compound  symmetry  system  observed  method  result
C3 Si2  R3m, rhombohedral  -  -  r2SCAN+rVV10  a 2.776 angstrom; lattice constant c 44.62 angstrom; mass density 3.085 g/cc; average nearest-neighbor distance 1.733 angstrom
diantimony pentoxide (Sb2O5)  P21/c, monoclinic  under an applied pressure of 5 GPa  Sb2O5 (C2/c) at ambient pressure: density 6.7 g/cm³  DFT-r2SCAN  a 9.646 angstrom; cell length b 4.820 angstrom; lattice constant c 7.131 angstrom; mass density 6.913 g/cc; average nearest-neighbor distance 1.929 angstrom; minimum distance from Sb to its nearest neighbors 1.876 angstrom
Ga1 In1 O3  I4/mcm, tetragonal  under an applied pressure of 7.5 GPa  -  DFT-PBEsol  a 5.325 angstrom; lattice constant c 7.314 angstrom; mass density 7.449 g/cc; average nearest-neighbor distance 1.969 angstrom; minimum distance from In to its nearest neighbors 2.219 angstrom; first-shell In bond distance (max.) 2.219 angstrom
CH  P-3m1  -  -  PBE+D3(BJ)  a 2.531 angstrom; lattice constant c 4.560 angstrom; mass density 1.708 g/cc; average nearest-neighbor distance 1.109 angstrom; minimum distance from C to its nearest neighbors 1.109 angstrom; first-shell C bond distance (max.) 1.109 angstrom
mercury(II) sulfate (HgSO4)  Pmn21, orthorhombic  -  a = 6.572, b = 4.778, c = 4.812 Å (diffraction, on the paper's own axes), density 6.47 g/cm³  DFT-PBEsol  a 6.564 angstrom; cell length b 4.820 angstrom; lattice constant c 4.871 angstrom; mass density 6.393 g/cc; average nearest-neighbor distance 1.612 angstrom
BiIr2NbS8  Pmn21  +2% biaxial strain in the (001) plane  -  r2SCAN+D3(BJ)  a 3.642 angstrom; cell length b 12.29 angstrom; lattice constant c 11.26 angstrom; mass density 6.214 g/cc; average nearest-neighbor distance 2.423 angstrom; minimum distance from S to its nearest neighbors 2.309 angstrom
Ge1 Sb2 Se1 Te3  R3m, rhombohedral  -  -  rVV10  a 4.289 angstrom; lattice constant c 41.25 angstrom; mass density 5.896 g/cc; average nearest-neighbor distance 2.972 angstrom; minimum distance from Sb to its nearest neighbors 2.882 angstrom; first-shell Sb bond distance (max.) 3.232 angstrom
Fe1 Mn1 Ni1  Cm, monoclinic  +0.75% [010] uniaxial strain  -  DFT-PBE  a 4.322 angstrom; cell length b 2.520 angstrom; lattice constant c 6.092 angstrom; mass density 8.482 g/cc; average nearest-neighbor distance 2.452 angstrom; minimum distance from Fe to its nearest neighbors 2.433 angstrom